Formula & Symmetry & Case & experiment & Functional & PBEsol phonon thermal conductivity in the c direction at 300 K from the Boltzmann transport equation [W/(m·K)] \\
\hline
Cu$_2$SiTe$_3$ & Pnma, #62 & temperature: 300 & - & PBEsol & 2.06 \\
calcite-type AlBO$_3$ & - & temperature: 300 & - & PBEsol & 39.26 \\
Pd$_{6}$CeO$_{8}$ & Fm-3m & temperature: 300 & - & PBEsol & 31.84 \\
Sn3GeTe4 & R3m & temperature: 300 & - & PBEsol & 1.78 \\
orthorhombic ZnAs & - & temperature: 300 & thermal conductivity 2 W/(m K) (295 K, total conductivity measured at 2-400 K) & PBEsol & 3.19 \\